DFT (r2SCAN) predicts that the strontium aluminum oxide Sr$_{3}$Al$_{2}$O$_{6}$ (I4/mmm) has a ΔE$_{f}$ of -3.17 eV per atom. In the lab, Sr3Al2O6 (Pa-3) shows a formation enthalpy of -3544.7 kJ/mol (298 K). Eliashberg theory (on r2SCAN's linear response, with PBEsol's spin-orbit correction) gives the Ac-Rh-Sn compound AcRh$_{6}$Sn$_{4}$ (P$\bar{6}$m2) a γ (r2SCAN, with SOC correction if any) of 11.77 mJ/(mol K²), an anisotropic Eliashberg T$_{c}$ (r2SCAN, with any spin-orbit correction) of 0.0 K, a λ$_{ep}$ of 0.23, an isotropic Eliashberg T$_{c}$ of 0.0 K, a product λ⟨ω²⟩ of EPC constant and mean square phonon frequency in r2SCAN, with any SOC correction of 53 meV² and an Allen-Dynes logarithmic average frequency ω$_{ln}$ (r2SCAN, any SOC correction included) of 12.4 meV. Boltzmann equation in r2SCAN, with Sc's mass set to 300 predicts that the sodium scandium chloride NaScCl$_{4}$ (Pbcn) (temperature: 300, grain: 20, mass of: Sc, mass: 300.0) has a r2SCAN Boltzmann-transport lattice thermal conductivity κ$_{lat}$ at room temperature, averaged over x, y and z, with the mass of one element artificially changed of 0.64 W/m·K, a lattice thermal conductivity along the most conductive direction at room temperature (BTE, r2SCAN, atomic mass of one element changed) of 0.85 W/m·K, a lowest directional κ$_{L}$ at room temperature (r2SCAN, phonon BTE, mass of one element altered) of 0.50 W/m·K, a r2SCAN-BTE phonon thermal conductivity anisotropy factor (highest/lowest direction) at room temperature after changing the atomic mass of one element of 1.69, a mean phonon thermal conductivity of the isotopically pure crystal at room temperature from the Boltzmann transport equation in r2SCAN, with the mass of one element altered of 0.64 W/m·K and a r²SCAN BTE mode-averaged phonon linewidth normalized by frequency at room temperature with mass substitution on one element of 6.49 %. DFT (r2SCAN) predicts that the Fe-Cr-Al compound Fe$_{2}$CrAl (Fm$\bar{3}$m) has a max. atomic moment of 2.40 Bohr magnetons, a magnetization of 0.00 T and an absolute value of the spin polarization at E$_{F}$ of 0.00 %. Experiment gives Fe2CrAl (Fm-3m) a saturation moment per atom of 0.417 μB (L2_1). hybrid DFT (HSE06) gives the calcium scandium lead oxide Ca$_{2}$Sc$_{2}$Pb$_{2}$O (I4/mmm) a thermal-conductivity-weighted median phonon mean free path at room temperature from HSE06 BTE calculations of 35.7 nm and a four-phonon scattering fraction for heat-carrying phonons at room temperature (BTE, HSE06) of 12.2 %. DFT (r2SCAN) gives the bismuth scandium oxide BiScO$_{3}$ (R3c) a mean atomic volume of 13.8 Å^3/atom. In the lab, BiScO3 (C2) shows a volume of 13.73 Å³/atom (diffraction). DFT (r2SCAN) predicts that the (001) facet of calcium iridium oxide Ca$_{2}$IrO$_{5}$ (Pnma) (remark: perhaps lowered by a distortion) has a surface energy σ of 0.84 J/m2. r2SCAN with independent particles and HSE06's gap, at 589 nm predicts that cubic Sc2O3 (Ia-3) has a birefringence at 589 nm (if below the direct band gap) of 0.000 and a refractive index at 589 nm (for photon energies below the direct gap) of 2.01. DFT (r2SCAN) predicts that the lithium nickel fluoride Li$_{2}$Ni$_{3}$F$_{8}$ (C2/m) (remark: the magnetic order is undecided) has a max. atomic moment of 1.71 Bohr magnetons, a magnetization of 0.49 T and an energy of the lowest non-ferromagnetic order relative to the ferromagnetic state of 0.0 meV per magnetic atom. G0W0 from r2SCAN gives the magnesium cadmium selenide MgCdSe$_{2}$ (P$\bar{4}$m2) an electron energy at the onset of rapid impact ionization from G0W0 of 8 eV, a calculated G0W0 band gap used for the impact ionization rates of 3.02 eV, an onset of fast hole impact ionization (II) in one-shot GW of 11.9 eV and a hot-electron lifetime 15 eV above the conduction band edge (G0W0) of 0.66 fs. r2SCAN with the gap of HSE06, with independent particles gives K2Te3O7 (P-1) a k$_{film}$(193 nm) of 0.93 and a film refractive index at 193 nm of 2.08. phonons alone in PBEsol, at 300 K gives the zirconium nitride Zr$_{5}$N$_{6}$ (C2/m) an electron mean free path λ (300 K) of 4.8 nm.